[PBE+D3(BJ)] HgPBr [Cm]: cell volume per atom = 28.5 Å³/atom
[PBEsol] Hf2NbO6 [P-3m1], -1.5% uniaxial strain along [1-100]: cell volume per atom = 10.4 Å³/atom
[r2SCAN] TaWMo2P4 [Pmm2], -0.8% biaxial strain in the (001) plane: cell volume per atom = 14.6 Å³/atom
[PBE] V2CO [R-3m], -3% biaxial strain in the (0001) plane: cell volume per atom = 9.0 Å³/atom
[PBE] HfTa2Si6 [C222], +1.6% biaxial strain in the (010) plane: cell volume per atom = 15.5 Å³/atom
[PBE+D3(BJ)] trigonal Te [P3_221]: cell volume per atom = 32.0 Å³/atom; vs measured: volume 33.77 Å³/atom (diffraction)
[PBE] SnSi5 [P3m1]: cell volume per atom = 22.8 Å³/atom
[PBEsol] Ta3NbO10 [Amm2], +0.8% biaxial strain in the (001) plane: cell volume per atom = 17.5 Å³/atom
[PBE] CsPbBr2Cl [P4/mmm], +1% biaxial strain in the (110) plane: cell volume per atom = 41.9 Å³/atom
[LDA] In2PSb [Cm]: cell volume per atom = 23.1 Å³/atom
[PBE] Ti2NbCN2 [P3m1]: cell volume per atom = 10.2 Å³/atom
[MACE-MPA-0 (machine-learned potential)] Hf2ZrNbO8 [P-4m2]: cell volume per atom = 11.3 Å³/atom
[PBEsol] TiWMoSi6 [Fmm2]: cell volume per atom = 13.5 Å³/atom
[LDA] bcc Mo: cell volume per atom = 15.0 Å³/atom; vs measured: volume 15.58 Å³/atom (diffraction)
[PBE+D3(BJ)] beta-CuI [P6_3mc]: cell volume per atom = 27.0 Å³/atom; vs measured: volume 28.51 Å³/atom (diffraction)
[PBE] AlB2-type YSi2, +3% biaxial strain in the (0001) plane: cell volume per atom = 20.0 Å³/atom; vs measured: unstrained YSi2 (P6/mmm): volume 17.71 Å³/atom (diffraction)